triclinic Na$_{16}$Li$_{4}$H$_{2}$(CH$_{3}$)(CN$_{2}$)$_{8}$(NH$_{2}$) (space group P1)
functional: HSE06
calculated band gap: 4.92 eV

orthorhombic Ba$_{2}$InLuTe$_{5}$ (space group Cmc2$_{1}$)
functional: HSE06
calculated band gap: 1.43 eV

monoclinic MoTe$_{4}$W (space group Pm)
functional: evGW0
calculated band gap: 1.12 eV

tetragonal Cu$_{2}$O$_{2}$Sr (space group I4$_{1}$/amd)
functional: HSE06
calculated band gap: 3.12 eV
experiment: band gap = 3.34 eV (polycrystal, spectroscopic ellipsometry)

LiGeSeS (space group P-1)
functional: HSE06
calculated band gap: 2.40 eV

orthorhombic GeMgP$_{2}$ (space group Pna2$_{1}$)
functional: HSE06
calculated band gap: 2.13 eV
experiment: GeMgP2 (sphalerite, F-43m): band gap = 2.0 eV

monoclinic S$_{6}$SiW$_{2}$ (space group P2)
functional: G0W0 with spin-orbit coupling
calculated band gap: 2.14 eV

triclinic AsS$_{3}$ (space group P1)
functional: G0W0 with spin-orbit coupling
calculated band gap: 3.08 eV

triclinic Br$_{4}$Li$_{2}$Sr (space group P$\bar{1}$)
functional: HSE06
calculated band gap: 5.74 eV

hexagonal Ba$_{2}$MgO$_{9}$SrTa$_{2}$ (space group P6$_{3}$/mmc)
functional: r2SCAN
calculated band gap: 4.00 eV

β-ClHOZn
functional: HSE06
calculated band gap: 5.34 eV

brucite H$_{2}$MgO$_{2}$ (space group P$\bar{3}$m1)
functional: HSE06
calculated band gap: 6.33 eV

BaSrTi2O6 (space group P4/mmm)
functional: HSE06
calculated band gap: 3.27 eV
experiment: BaSrTi2O6 (alloy, Pm-3m): band gap = 3.46 eV (film, optical absorption edge)

In3Ga5O9N2 (space group P3m1)
functional: HSE06
calculated band gap: 2.39 eV

rhombohedral Al$_{2}$C$_{3}$Lu$_{2}$ (space group R$\bar{3}$m)
functional: r2SCAN
calculated band gap: 0.00 eV

Rb2Ca7 (space group P-3m1)
functional: HSE06
calculated band gap: 0.00 eV

orthorhombic CsF$_{2}$Na (space group Pnma)
functional: HSE06
calculated band gap: 7.99 eV

triclinic Li$_{2}$O$_{2}$Pb (space group P$\bar{1}$)
functional: HSEsol
calculated band gap: 2.77 eV

cubic BaSe$_{2}$ (space group Pa$\bar{3}$)
functional: r²SCAN+rVV10
calculated band gap: 2.02 eV

orthorhombic Li$_{6}$MgTe$_{4}$ (space group Cmcm)
functional: HSE06
calculated band gap: 3.24 eV

monoclinic In$_{2}$S$_{2}$Se (space group Cm)
functional: HSE06
calculated band gap: 1.43 eV

HfGeSe (space group I4/mmm)
functional: r²SCAN+rVV10
calculated band gap: 0.00 eV

rhombohedral BiP$_{5}$ (space group R3)
functional: HSE06
calculated band gap: 1.86 eV

tetragonal Ge$_{3}$O$_{8}$SiSr$_{12}$ (space group P4$_{2}$/nmc)
functional: HSE06
calculated band gap: 1.51 eV

rhombohedral FNSr$_{2}$ (space group R$\bar{3}$m)
functional: HSE06
calculated band gap: 2.66 eV

orthorhombic CsCuNpSSe$_{2}$ (space group Cmcm)
functional: HSE06
calculated band gap: 1.71 eV

monoclinic IrO$_{6}$Sr$_{3}$ (space group P2$_{1}$/c)
functional: HSE06
calculated band gap: 1.95 eV

MgAl2Te4 (space group Pna21), start: r²SCAN
functional: GW (G0W0 from r²SCAN)
calculated band gap: 3.07 eV

monoclinic IrOsP$_{7}$Si (space group Pc)
functional: DD-r²SCANH with spin-orbit coupling
calculated band gap: 1.37 eV

tetragonal InNaTe$_{2}$ (space group I$\bar{4}$2d)
functional: HSE06+D3
calculated band gap: 2.17 eV

monoclinic AlAuBe$_{2}$Hg$_{2}$Te$_{6}$ (space group C2)
functional: HSE06
calculated band gap: 1.50 eV

monoclinic Ag$_{4}$AuO$_{32}$Ru$_{3}$S$_{8}$ (space group C2/m)
functional: HSE06
calculated band gap: 0.55 eV